First-principles data

crystal	space group	system	theory	volume [A^3/atom]	measured
La2SrSe4	I-42d, No. 122	-	HSE06	27.2	-
ZnMg2O3	I4/mmm, No. 139	-	r²SCAN	9.4	-
MoIn31Te16S32	Cm, No. 8	-	r2SCAN+rVV10	30.7	-
TiHf2N	Immm, No. 71	-	PBEsol	15.9	-
Ru15Y16SbO48	P-1, No. 2	-	r²SCAN	11.5	-
ZrCu2Sr2S5	C2/m, No. 12	-	r²SCAN	20.7	-
InCoLa4	C2/m, No. 12	-	r2SCAN+rVV10	29.4	-
HoSbTe3	R-3m, No. 166	-	r2SCAN+D4	34.0	-
α-manganese molybdate	C2/m, No. 12	-	r2SCANh	14.2	volume = 14.23 Å³/atom (diffraction)
LiKTe2	C2, No. 5	-	r2SCAN+rVV10	31.3	-
TbMgAg	P-62m	-	r²SCAN	23.4	-
WTi7N8	Fm-3m, No. 225	-	r²SCAN	9.5	-
W16TaSc15N48	P1, No. 1	-	r²SCAN	11.6	-
Ti3IrO	Cmcm	-	r²SCAN	13.4	-
TiPb9O11	P4, No. 75	nonmagnetic calculation	r2SCAN+rVV10	18.1	-
barium plutonate	Pm-3m, No. 221	-	r²SCAN	17.0	BaPuO3 (Pnma): volume = 16.84 Å³/atom (diffraction)
In3AgSb2Te2	P-4m2, No. 115	-	r2SCAN+rVV10	34.1	-
Gd3Sc2Al3O12	Ia-3d	-	r²SCAN	12.0	-
Zn2Pt5Si	Pbam, No. 55	-	r²SCAN	14.4	-
Cu2Al2Te3S	C2	-	r²SCAN	24.9	-
Hg4RbCs7Ge4Te16	F222, No. 22	-	HSEsol	37.0	-
Pb31SbSe32	R3m, No. 160	-	r2SCAN+rVV10	28.9	-
Zr3Sc2Ge4	P21/c, No. 14	-	PBEsol	19.2	-
NbMnLaCaO6	Pc, No. 7	-	r2SCAN+U	12.8	-
Al3Fe5B2	P4/mbm, No. 127	-	r²SCAN	10.7	-
Zr12Nb4C15F	R3m	no spin	r²SCAN	12.7	-
STO	P63/mmc, No. 194	-	r²SCAN	12.3	SrTiO3 (Pm-3m): volume = 11.85 Å³/atom (diffraction)
Ag3Dy3As4	I-43d, No. 220	-	r²SCAN	21.2	-
Fe2ThSiC	Cmcm, No. 63	-	r2SCAN+rVV10	14.8	-
Zr5As2Te4	R-3m	-	r2SCAN+rVV10	24.4	-
HfGe	Pnma, No. 62	-	r²SCAN	18.1	-
CdW31	Fm-3m, No. 225	-	LDA	15.5	-